{"formula": "Hg2GeSe4", "sg": "I-42m", "xc": "rVV10", "remark": "doubtful: it includes the strain energy of another functional's geometry", "formation energy [eV/atom]": -0.14}
{"formula": "pyrochlore-type In2Si2O7", "case": "+3.6% shear strain between [001] and [110]", "xc": "hybrid DFT (HSE06)", "mean distance to the nearest neighbour [Å]": 1.850, "shortest distance from In to its first shell of neighbours [Å]": 2.029, "longest distance from In to its first shell of neighbours [Å]": 2.048}
{"formula": "CH7P7O4", "sg": "Pc, No. 7", "case": "at 1.5 GPa", "xc": "PET-OMat-S+D3(BJ) (machine-learned potential)", "volume [Å³/atom]": 12.9}
{"formula": "Pd3Co", "sg": "R-3m, No. 166", "xc": "PET-OMat-S (machine-learned potential)", "volume [Å³/atom]": 14.4}
{"formula": "ZrHfO6", "sg": "Pm, No. 6", "xc": "rev-vdW-DF2", "median energy of the optical transitions [eV]": 8.671}
{"formula": "monoclinic ZrO2", "sg": "P21/c", "case": "+1.5% shear strain between [010] and [100]", "xc": "DFT-PBEsol", "mean electron effective mass [m_e]": 1.41}
{"formula": "CaMn2O5", "sg": "Pmmn", "xc": "hybrid DFT (HSE06)", "net magnetic moment [μB/atom]": 0.00}
{"formula": "Fe4Pd", "sg": "C2/m, No. 12", "xc": "EAM (force field)", "volume [Å³/atom]": 12.1}
{"formula": "Ge", "sg": "C2/m, No. 12", "observed": "Ge (Fd-3m): volume 22.64 Å³/atom (298 K, diffraction)", "xc": "DFT (r2SCAN)", "volume [Å³/atom]": 23.8}
{"formula": "FePt6Au", "sg": "P4/mmm", "xc": "EAM (force field)", "shear modulus (Hill average) [GPa]": 59.52, "Young's modulus (Hill average) [GPa]": 166.0, "elastic constant C11 [GPa]": 332.8, "elastic constant C12 [GPa]": 243.0, "elastic constant C13 [GPa]": 232.1, "elastic constant C33 [GPa]": 287.3}
{"formula": "ScKTe2", "sg": "P6_3/mmc, No. 194", "xc": "DFT (r2SCAN)", "elastic constant C13 [GPa]": 18.50, "elastic constant C33 [GPa]": 57.87, "elastic constant C44 [GPa]": 19.33, "Poisson's ratio (Hill average)": 0.248, "longitudinal speed of sound in a polycrystal [km/s]": 3.723, "transverse speed of sound in a polycrystal [km/s]": 2.156}
{"formula": "ZnScInO4", "sg": "R3m, No. 160", "xc": "DFT (LDA)", "formation energy [eV/atom]": -2.45}
{"formula": "MnIr", "sg": "P4/mmm, No. 123", "case": "+1.2% shear strain between [110] and [001]", "xc": "hybrid DFT (HSE06)", "remark": "doubtful", "energy relative to the unstrained cell [meV/atom]": 0.748, "shear stress [GPa]": 1.371}
{"formula": "TeS3O8", "sg": "C2", "xc": "hybrid DFT (HSE06)", "calculated smallest direct gap [eV]": 3.749, "hole mass (harmonic mean over directions) [m_e]": 3.688}
{"formula": "Bi4CaO6Br2", "sg": "I4/mmm, No. 139", "xc": "r2SCAN+D3(BJ)", "formation energy [eV/atom]": -1.63}
{"formula": "Y2SbTe", "sg": "R-3m, No. 166", "xc": "DFT (r2SCAN)", "density of states within about 0.4 eV of the Fermi level [states/eV per atom]": 0.392}
{"formula": "cotunnite-type CaH2", "sg": "Pnma, No. 62", "observed": "volume 12.23 Å³/atom (293 K, diffraction)", "xc": "DFT-PBEsol", "volume [Å³/atom]": 11.4}
{"formula": "Cu5Ni2Al", "sg": "C2/m, No. 12", "case": "at 5 GPa", "xc": "DFT-PBEsol", "volume [Å³/atom]": 11.0}
{"formula": "Al3Co6Y2B", "sg": "P-6m2, No. 187", "case": "-2% uniaxial strain along [0001]", "xc": "DFT-PBEsol", "remark": "doubtful", "net magnetic moment [μB/atom]": 0.00}
{"formula": "NiLi3H6", "sg": "C2/m, No. 12", "xc": "DFT (r2SCAN)", "density of states within about 0.2 eV of the Fermi level [states/eV per atom]": 0.170}
{"formula": "NiPt5Si6", "sg": "C2/m, No. 12", "xc": "BEEF-vdW", "density of states within about 0.4 eV of the Fermi level [states/eV per atom]": 0.359}
{"formula": "Y2Sr2O4IBr", "sg": "P4mm, No. 99", "xc": "DFT-PBEsol", "volume [Å³/atom]": 21.2}
{"formula": "Cu2Ca2AsSb", "sg": "Ama2, No. 40", "xc": "optPBE-vdW", "remark": "doubtful: it includes the strain energy of another functional's geometry", "energy relative to the P-6m2 order [meV/atom]": -8.658}
{"formula": "Ru2LaGeSi", "sg": "I4mm, No. 107", "xc": "HLE17", "density of states within about 0.2 eV of the Fermi level [states/eV per atom]": 0.526}